Benchmark for ZrPtGa (P-62c)

Lattice constant c. Calculations give 7.126 Å with DFT (r2SCAN). Experiment gives 7.063 Å (X-ray diffraction).

Lattice constant a. Calculations give 7.154 Å with DFT (r2SCAN). In the lab it is 7.145 Å (X-ray diffraction).